| crystal | symmetry | system | measured | theory | remark | result |
|---|---|---|---|---|---|---|
| N2 Na1 P1 | Fd$\bar{3}$m | - | - | MACE-MPA-0 (machine-learned potential) | - | formation energy -0.48 eV/atom |
| 1T-platinum ditelluride | - | biaxially strained by -1.6% in the (0001) plane | PtTe2 (1T monolayer, P-3m1): band gap = 0.51 eV (monolayer, film, scanning tunneling spectroscopy) | PBEsol | doubtful: it relaxed to a cell whose proportions differ from the given one's by over 8% | calculated E$_{gap}$ 0.00 eV |
| Ti2MoAlN2 | Imm2 | - | - | PET-MAD-S 1.6 (machine-learned potential) | - | shear modulus (VRH average) 98.63 GPa; polycrystalline Young's modulus (Hill) 254.6 GPa; VRH Poisson's ratio 0.291; aggregate compressional wave velocity V$_P$ 7.650 km s⁻¹; aggregate shear-wave velocity V$_S$ 4.156 km s⁻¹; Debye temperature from elastic constants 603.7 K |
| Al1 K1 O4 Si1 | I$\bar{4}$ | - | - | SCAN+rVV10 | - | electron band mass 0.51 m_e |
| Al1 Cu2 Ti1 | P2/m | - | - | PBEsol | without LO-TO splitting | ω$_{max}$(Γ) 358 cm⁻¹ |
| rocksalt zirconium monocarbide | - | [111] axis strained uniaxially by +2% | unstrained ZrC (Fm-3m): volume = 12.98 Å³/atom (298 K, diffraction) | HSE06 | - | atomic volume 13.1 A^3/atom |
| Sc2Se3 | Immm | - | Sc2Se3 (Fddd): band gap = 2.13 eV | revM06 | - | calculated E$_{gap}$ 3.02 eV |
| Bi1 Cd1 F1 Sr1 | P4/nmm | [110] axis strained uniaxially by -1% | - | HSE06 | - | mean lateral strain ε$_{lat}$ 0.383 % |
| Cd2 Pb4 Se3 Te3 | Cm | - | - | HSE06 | - | atomic volume 29.7 A^3/atom |
| Ag2 Au3 | C2/m | at 4 gigapascals | - | WC | - | atomic volume 16.8 A^3/atom |
| Al4 As5 Ga1 | I$\bar{4}$m2 | - | - | HSEsol | - | calculated E$_{gap}$ 2.00 eV |
| Ge4 S1 Se1 Te2 | R3m | - | - | HSE03 | - | atomic volume 24.7 A^3/atom |
| Mg5 O6 Zn1 | R32 | biaxially strained by -0.5% in the (0001) plane | - | r2SCAN | - | orientation-averaged phonon thermal conductivity at 300 K 27.32 W/(m·K); lattice thermal conductivity κ$_⊥$ (normal to c) at 300 K 20.73 W/(m·K); κ$_L$ along the c axis at 300 K 40.50 W/(m·K); average lattice thermal conductivity of the isotopically pure crystal at 300 K 28.26 W/(m·K) |
| Ce2Fe3CoP4 | C222 | - | - | r2SCAN | - | shear modulus (VRH average) 93.26 GPa; polycrystalline Young's modulus (Hill) 230.1 GPa; max. Γ phonon freq. (computed cell) 442.2 cm⁻¹; VRH Poisson's ratio 0.234; aggregate compressional wave velocity V$_P$ 6.165 km s⁻¹; aggregate shear-wave velocity V$_S$ 3.635 km s⁻¹ |
| Ti2W | I4/mmm | - | - | r²SCAN+SOC | - | calculated E$_{gap}$ 0.00 eV |
| Ba2ZrPdO6 | Fm-3m | - | - | LC-ωPBE | - | shear modulus (VRH average) 112.6 GPa; polycrystalline Young's modulus (Hill) 281.0 GPa; single-crystal elastic constant C11 361.5 GPa; single-crystal elastic constant C12 98.08 GPa; single-crystal elastic constant C44 101.4 GPa; VRH Poisson's ratio 0.248 |